Computed values

In the lab, SrGe2 (P-3m1) shows a volume of 25.11 Å³/atom (diffraction). When EuGe2-type SrGe2 is calculated with BLYP, the mean atomic volume is 28 A^3/atom. Measurements on Bi6Cu3S10I (Pnma) find a = 17.476, b = 4.008, c = 27.391 Å (296 K, diffraction, on the paper's own axes). We ran r²SCAN+rVV10 on Bi6Cu3S10I (Pnma, orthorhombic) and found that its unit cell dimension a is 17.445 angstrom, its b-axis lattice constant is 3.979 angstrom and its lattice parameter c is 27.255 angstrom. In experiments on CeN (Fm-3m), a = 5.02 Å (NaCl type). We ran r2SCAN meta-GGA on rocksalt CeN and found that its unit cell dimension a is 5.088 angstrom. When perovskite SmScO3 is calculated with PBE0, the orientation-averaged shear modulus G is 90.6 GPa, the polycrystalline Young's modulus E is 232 GPa, the Poisson's ratio (polycrystalline average) is 0.282, the elastic stiffness c11 is 319 GPa, the elastic stiffness c12 is 121 GPa and the elastic stiffness c13 is 130 GPa. When NiI2 (R-3m) is measured, a = 3.892 Å (CdCl2 type). When CdCl2-type NiI2 is calculated with r²SCANh, the unit cell dimension a is 3.965 angstrom and the lattice parameter c is 20.804 angstrom. We ran r²SCAN+rVV10 on Bi2I4O13 (P2_12_12_1, orthorhombic) and found that its heat of formation is -0.7 eV/atom. Measurements on Li2WO4 (R-3) find a = 14.376, c = 9.616 Å (powder X-ray diffraction). We ran HSE06 hybrid DFT on Li2WO4 (R-3) and found that its unit cell dimension a is 14.404 angstrom and its lattice parameter c is 9.598 angstrom. We ran r²SCAN+D3 on monoclinic InTaO4 and found that its heat of formation is -2.7 eV/atom. When Heusler Ru2TiSn (Fm-3m, cubic) is calculated with BEEF-vdW, the mean atomic volume is 16 A^3/atom. We ran DFT (PBEsol) on Sr2Si5N8 (Pmn2_1, orthorhombic) and found that its unit cell dimension a is 5.706 angstrom, its b-axis lattice constant is 6.835 angstrom and its lattice parameter c is 9.341 angstrom. When hexagonal MnPtGa (P63/mmc) is calculated with r²SCAN+D4, the heat of formation is -0.7 eV/atom. When CaCl2-type CaBr2 (Pnnm) is calculated with rev-vdW-DF2, the theoretical smallest valence-to-conduction band separation at the same k-point is 4.47 eV. Measurements on Na3WO4Cl (P4/nmm) find a volume of 16.83 Å³/atom (293 K, diffraction). When Na3WO4Cl (P4/nmm) is calculated with revPBE+D3 (remark: D3 may have made this false), the mean atomic volume is 17 A^3/atom. When MnNb2O6 (Pbcn) is calculated with PBE+D3 (remark: D3 may have made this false), the heat of formation is -2.5 eV/atom. We ran optB88-vdW on rhombohedral Cs4PbBr6 and found that its heat of formation is -1.7 eV/atom. Experiment gives CsSmCdSe3 (Cmcm) a band gap of 2.45 eV (single crystal, (001) face). We ran HSE06 hybrid DFT on CsSmCdSe3 (Cmcm, orthorhombic) (remark: 4f levels left out) and found that its theoretical smallest valence-to-conduction band separation at the same k-point is 3.00 eV.